Simulation summary

TiNbCN [I41md, no. 109] | r2SCAN meta-GGA | formation enthalpy -1.26 eV per atom
HfPtSi [F-43m, no. 216], (111)-plane biaxial strain: -1.5% | SevenNet-l3i5 (machine-learned potential) | mean atomic volume 18.7 Å³/atom [experiment: unstrained HfPtSi (Pnma): volume = 15.91 Å³/atom (diffraction)]
SrGaSnH [P3m1] | DFT (PBEsol) | mean atomic volume 21.2 Å³/atom [experiment: volume = 22.59 Å³/atom (diffraction)]
Cd2TiSnO6 [R3] | DFT (PBE) | electron band mass 0.32 m_e
rock-salt BaTe [Fm-3m], -0.75% uniaxial strain along [110] | DFT (PBEsol) | calculated density 5.259 g/cm³ | average nearest-neighbour interatomic distance 3.469 Å | smallest first-neighbour distance of barium 3.469 Å | first-shell Ba bond distance (max.) 3.476 Å | average transverse strain 0.239 % [experiment: unstrained BaTe (Fm-3m): density = 5.13 g/cm³ (298 K)]
fluorite-type strontium dichloride, (110)-plane biaxial strain: -1% | PBE+D3(BJ) | mean atomic volume 28.3 Å³/atom [experiment: unstrained SrCl2 (Fm-3m): volume = 28.23 Å³/atom (diffraction)]
VZn3 [Pm-3m, no. 221], pressure: 2 GPa | PET-OMAD-S (machine-learned potential) | polycrystalline longitudinal elastic wave velocity vl 5.420 km/s | vt (polycrystal) 2.998 km/s | Debye temperature ΘD from the average sound velocity 421.9 K
ZrTaCN [P3m1] | r2SCAN meta-GGA | lowest optical phonon frequency at Γ (imaginary shown as negative) 164.0 cm^-1 | phonon contribution to the basal-plane electrical resistivity at room temperature 30.94 uOhm cm | phonon-limited electrical resistivity ρc at room temperature 15.91 uOhm cm | electron-phonon coupling parameter 0.350 | electronic MFP λe (T = 300 K) 10.38 nm
ordered Cs0.75Na0.25F [Pm-3m, no. 221] | DFT (PBE) | mean atomic volume 25.9 Å³/atom
fcc calcium metal [Fm-3m, no. 225], [001]–[110] shear strain: +1.5% | PW91 | density of states N(E) averaged over approximately EF ± 0.2 eV 1.257 states/eV per atom | isotropically averaged Drude plasma energy 4.195 eV | orientation-averaged ρλ product 11.79 10⁻¹⁶ Ω m² | energy relative to the unstrained structure 0.403 meV per atom | shear stress σs 0.220 GPa
zinc-blende aluminium arsenide | B3LYP | calculated band gap 2.98 eV [experiment: band gap = 2.1 eV (zinc blende, photoresponse of surface barrier contact)]
Ni2ZrSi2 [I4/mmm] | DFT (PBEsol) | compression modulus 185 GPa